Cl<sub>6</sub>CuLuRb<sub>2</sub> (#225) by r2SCAN+rVV10 → mean atomic volume 25.9 Å^3/atom
Mn<sub>2</sub>Na<sub>4</sub>O<sub>5</sub> (#70) by r2SCAN+U → mean atomic volume 11.9 Å^3/atom [experimental value: volume 12.05 Å³/atom (diffraction)]
dipotassium polonide (K<sub>2</sub>Po) (#225) by r2SCAN+rVV10 → mean atomic volume 47.6 Å^3/atom
Ge<sub>4</sub>Pd<sub>4</sub>Y<sub>3</sub> (#71) by DFT-r2SCAN → mean atomic volume 19.4 Å^3/atom
Bi<sub>2</sub>Ti<sub>8</sub>V (#12) by DFT-r2SCAN → mean atomic volume 18.4 Å^3/atom
Ga<sub>5</sub>SnSr<sub>2</sub> (#63) by DFT-r2SCAN → mean atomic volume 23.9 Å^3/atom
Al<sub>3</sub>Hf<sub>3</sub>Ir<sub>2</sub>Pd (#189) by DFT-r2SCAN → mean atomic volume 17.0 Å^3/atom
Bi<sub>2</sub>Cs<sub>2</sub>SSc<sub>2</sub> (#139) by r2SCAN+rVV10 → mean atomic volume 34.5 Å^3/atom